Computed values

1. Zr2GeSiO8 in No. 82, uniaxial strain ∥ [110]: -2.4%: rigid-ion Morse (force field) average volume per atom 10 Å^3/atom
2. Zr6AgGa2 in P-62m: GGA-PBE average volume per atom 21 Å^3/atom
3. PbGeSSe in No. 26, (010) plane strained biaxially by -1%: GGA-PBEsol average volume per atom 23 Å^3/atom
4. SrYCo4C4 in No. 22, (001) plane strained biaxially by -1%: PET-OMat-S (machine-learned potential) average volume per atom 11 Å^3/atom
5. LiFe6SnGe3 in No. 160, (0001) plane strained biaxially by -2.4%: GGA-PBEsol average volume per atom 13 Å^3/atom
6. MnFe2Co in R-3m: MEAM (force field) average volume per atom 12 Å^3/atom
7. famatinite-type Cu3AsSe4, (100) plane strained biaxially by +0.75%: PET-OMAD-S (machine-learned potential) average volume per atom 21 Å^3/atom
8. HfTa2NbC4 in P2/m: GGA-PBEsol average volume per atom 11 Å^3/atom
9. Ir2AgCuAl12 in No. 156: PET-MAD-S 1.6 (machine-learned potential) average volume per atom 16 Å^3/atom
10. TiTaNbAl9 in No. 42: GGA-PBEsol average volume per atom 16 Å^3/atom
11. TaNbO5 in Pmc21, -1.5% biaxial strain in the (001) plane: PET-OMAD-S (machine-learned potential) average volume per atom 17 Å^3/atom
12. monoclinic Na2CO3, (010) plane strained biaxially by +2%: GGA-PBEsol average volume per atom 12 Å^3/atom; vs experiment: unstrained Na2CO3 (C2/m): volume = 11.56 Å³/atom (295 K, diffraction)
13. In3GaTe4 in No. 97: GGA-PBE average volume per atom 32 Å^3/atom
14. 4H-Ge: LDA average volume per atom 22 Å^3/atom; vs experiment: Ge (Fd-3m): volume = 22.63 Å³/atom (diffraction)
15. ZrTi2N2O in No. 107: GGA-PBEsol average volume per atom 10 Å^3/atom
16. Pb5STe4 in No. 139, (001) plane strained biaxially by +1%: GFN1-xTB (tight binding) average volume per atom 29 Å^3/atom
17. V6CN5 in P2/m, +2% biaxial strain in the (001) plane: r²SCAN average volume per atom 9 Å^3/atom
18. Ba2CaWO6 in I4/m, +1.2% biaxial strain in the (110) plane: PET-OMAD-S (machine-learned potential) average volume per atom 15 Å^3/atom; vs experiment: unstrained Ba2CaWO6 (I4/m): volume = 14.81 Å³/atom (diffraction)
19. VFePt3Ni3 in No. 115: GGA-PBE average volume per atom 13 Å^3/atom
20. Hg2Zn3S2Se3 in No. 160: AM05 average volume per atom 24 Å^3/atom
21. Ta2NbGe3Si3 in C2: PET-OMat-S (machine-learned potential) average volume per atom 16 Å^3/atom
22. HfZrO4 in P-4m2, +2% uniaxial strain along [001]: GGA-PBEsol average volume per atom 11 Å^3/atom
23. GeSi3 in P-4m2, -1.5% biaxial strain in the (100) plane: MACE-MPA-0 (machine-learned potential) average volume per atom 21 Å^3/atom
24. GaN in No. 166: WC average volume per atom 12 Å^3/atom; vs experiment: GaN (P63mc): volume = 11.52 Å³/atom (diffraction)